First-principles data

[HSE06] CoPd3 in P4/nmm: total magnetic moment per atom = 0.81 μ_B/atom; vs lab value: CoPd3 (alloy, Fm-3m): saturation moment per atom = 0.85 μB (magnetic induction)
[PBEsol] Ag3Mn3VSe8 in R-3m: total magnetic moment per atom = 0.87 μ_B/atom
[PBEsol+SOC] monoclinic O7Si2Ti2 in C2/m, monoclinic, in the unit cell of Sc2Si2O7: total magnetic moment per atom = 0.18 μ_B/atom
[r2SCAN] NiAlAsSe in R3m, on the lattice of ZnAlAsSe (remark: doubtful): total magnetic moment per atom = 0.44 μ_B/atom
[PBEsol] rhombohedral Ag2CoRu2 in R3m, rhombohedral, spin spiral, turn angle 120°: total magnetic moment per atom = 0.00 μ_B/atom
[r2SCAN] monoclinic Ca2Cr2Cu2S5Te in Pm, monoclinic: total magnetic moment per atom = 0.50 μ_B/atom
[SCAN+rVV10] tetragonal Mn2Sn2Tm in I4/mmm, tetragonal, in the unit cell of TmMn2Ge2: total magnetic moment per atom = 1.21 μ_B/atom
[MS0] Fe3Ni in P4/mmm: total magnetic moment per atom = 2.30 μ_B/atom
[r2SCAN] cubic FeZn6 in Fm-3m, cubic, magnetic moments reversed on every other (111) plane: total magnetic moment per atom = 0.00 μ_B/atom
[r2SCAN] cubic CoRhRu6 in Pm-3, cubic (remark: doubtful): total magnetic moment per atom = 0.11 μ_B/atom
[BEEF-vdW] trigonal AcMnO6Te in P-31c, trigonal: total magnetic moment per atom = 0.44 μ_B/atom
[LDA] Cu2Sb-type AlGeMn in P4/nmm, tetragonal, (001) biaxial strain, ε = -0.75%: total magnetic moment per atom = 0.67 μ_B/atom; vs lab value: unstrained AlGeMn (Cu2Sb type, P4/nmm): saturation moment per atom = 0.567 μB (spontaneous moment)